First-principles data

When MnFe3 (P4/mmm) (+2% biaxial strain in the (110) plane) is calculated with rSCAN, the DOS within ~0.2 eV of E_F is 0.945 states/eV per atom, the average Fermi velocity is 3.194 10⁵ m/s, the spin polarization near the Fermi level is -52.92 % and the maximum local spin moment is 3.177 μ_B.
We ran PET-MAD-S 1.6+D3(BJ) (machine-learned potential) on cinnabar (mercury sulfide) (No. 154) ((10-10) in-plane biaxial strain of -2.25%) and found that its lowest q = 0 optical phonon frequency ν_opt (minus sign if imaginary) is 40.19 cm^-1.
We ran GGA-PBEsol on Ti2NiCN2 (No. 156) and found that its DOS within ~0.2 eV of E_F is 0.507 states/eV per atom.
When wurtzite indium nitride (No. 186) ((10-10) in-plane biaxial strain of -1%) is calculated with GFN1-xTB (tight binding), the strain energy is 1.391 meV/atom and the half-trace of the in-plane stress tensor (compression negative) is -1.298 GPa.
When Ti2Cr2FeSb2 (No. 87) is calculated with GGA-PBE, the formation energy is -0.14 eV/atom.
We ran BLYP on GaAlNAs (No. 25) and found that its calculated E_gap is 0.00 eV.
When WMoSeTe3 (P3m1) (at 1 GPa) is calculated with GW (G₀W₀@PBE) (remark: doubtful), the calculated E_g^dir is 1.073 eV.
When NbNH (No. 31) is calculated with r2SCAN meta-GGA, the density is 6.372 g/cc, the nearest-neighbor distance averaged over all atoms is 1.984 angstrom, the a-axis length is 3.239 angstrom, the b lattice parameter is 3.640 angstrom, the cell length c is 4.771 angstrom and the mean bond length between the H site and its 2 nearest neighbours is 1.950 angstrom.
We ran GW (G₀W₀@PBE) on ScAl3N4 (No. 156) and found that its calculated E_gap is 4.42 eV.
We ran PET-OMat-S (machine-learned potential) on Mo6PtAl (Pm-3) and found that its cell volume per atom is 15.5 A^3/atom.
When LaPd2Ge2 (No. 139) (at a pressure of 6 GPa) is calculated with GGA-PBE, the cell volume per atom is 18.8 A^3/atom.
When HfZr2TiO8 (No. 121) (uniaxial [100] strain of +3%, laterally clamped) is calculated with GGA-PBE, the calculated E_g^dir is 3.476 eV.
When TaTi4C5 (No. 139) is calculated with GGA-PBE, the a-axis length is 3.094 angstrom, the cell length c is 21.79 angstrom, the density is 6.887 g/cc, the nearest-neighbor distance averaged over all atoms is 2.151 angstrom, the shortest bond length from Ti to its first coordination sphere is 2.122 angstrom and the distance from titanium to the furthest atom in its first coordination sphere is 2.243 angstrom.
When C54 TiSi2 (Fddd) (+1.5% biaxial strain in the (001) plane, other dimensions held) is calculated with GGA-PBE, the DOS within ~0.2 eV of E_F is 0.375 states/eV per atom, the strain energy is 5.657 meV/atom and the half-trace of the in-plane stress tensor (compression negative) is 4.706 GPa.
We ran GGA-PBEsol on hcp ruthenium (No. 194) (at a pressure of 7.5 GPa) and found that its cell volume per atom is 13.0 A^3/atom. As measured, Ru (P63/mmc) at ambient pressure has a volume of 13.55 Å³/atom (diffraction).
When Pb2HfTiO6 (No. 99) (initial structure: P4mm) is calculated with GGA-PBE, the cell volume per atom is 13.9 A^3/atom.